{"compound": "PdCoSi2", "space_group": "P4/mmm, No. 123", "method": "MACE-MPA-0 (machine-learned potential)", "remark": "doubtful: it relaxed to a cell whose proportions differ from the given one's by over 8%", "bulk modulus K [GPa]": 246}
{"compound": "InYAl2N4", "space_group": "P-42m, No. 111", "system": "+1% (110) biaxial strain", "method": "GGA-PBEsol", "calculated electronic band gap [eV]": 1.18}
{"compound": "AuNbP2", "space_group": "R-3m, No. 166", "method": "PET-MAD-S 1.6 (machine-learned potential)", "remark": "doubtful: it relaxed to a cell whose proportions differ from the given one's by over 8%", "volume per atom [Å³ per atom]": 17.0}
{"compound": "4H-SrMnO3", "system": "uniaxial strain ε = +2.4% along [1-100]", "method": "GGA-PBE", "remark": "not the ground state", "calculated electronic band gap [eV]": 0.42, "lab value": "SrMnO3 (4H hexagonal perovskite, P63/mmc): band gap 2.5 eV (film, UV-Vis transmission)"}
{"compound": "Pt3Si7", "space_group": "Im-3m, No. 229", "method": "LDA", "crystal density [g/cm^3]": 8.354, "mean NN distance [Å]": 2.460, "a-axis lattice constant [Å]": 8.535, "average Si-site bond length (first coordination sphere) [Å]": 2.621}
{"compound": "SnGeSe2", "space_group": "Pmn2_1, No. 31", "system": "+3.6% (010) biaxial strain", "method": "LDA+SOC", "calculated electronic band gap [eV]": 0.74}
{"compound": "ScNbSiGe", "space_group": "Pmc21", "method": "SevenNet-l3i5 (machine-learned potential)", "GH [GPa]": 57.92, "modulus of elasticity (Hill average) [GPa]": 153.2}
{"compound": "Li5SbO", "space_group": "F-43m, No. 216", "method": "PBE+D3(BJ)", "directional harmonic mean hole mass ⟨1/mh*⟩⁻¹ [m_e]": 0.235}
{"compound": "SrCaMoWO8", "space_group": "I-4", "system": "+2% biaxial strain in the (001) plane", "method": "GGA-PBE", "out-of-plane strain ε⊥ for the (001) orientation [%]": -1.617}
{"compound": "SnSiO4", "space_group": "Cmmm, No. 65", "system": "uniaxial strain ε = -0.5% along [100]", "method": "LDA", "volume per atom [Å³ per atom]": 9.7}
{"compound": "FeCo9", "space_group": "P-6m2, No. 187", "method": "revPBE", "magnetic moment [μ_B/atom]": 1.70}
{"compound": "Fe5Pt2Ni3", "space_group": "P4/mmm, No. 123", "method": "PET-OMat-S (machine-learned potential)", "C44 [GPa]": 124.1, "Poisson's ratio (Hill)": 0.270, "longitudinal sound velocity vl (polycrystalline) [km s⁻¹]": 5.193, "transverse elastic wave velocity in the polycrystal [km s⁻¹]": 2.916, "Debye temperature derived from elastic moduli [K]": 419.3}
{"compound": "w-BAs", "method": "revPBE+D3(BJ)", "lowest Γ-point phonon frequency excluding acoustic modes (imaginary reported as negative) [cm^-1]": 133.7}
{"compound": "rock-salt TiC", "space_group": "Fm-3m", "method": "GGA-PBEsol", "remark": "without LO-TO splitting", "highest Γ-point phonon frequency [cm^-1]": 540}
{"compound": "W2MoO9", "space_group": "Cmmm, No. 65", "system": "-2% (001) biaxial strain", "method": "GGA-PBEsol", "calculated electronic band gap [eV]": 0.25}
{"compound": "Ge2CO2", "space_group": "I-4m2, No. 119", "system": "-2.4% (001) biaxial strain", "method": "PBE+D2", "average high-frequency dielectric constant": 4.734}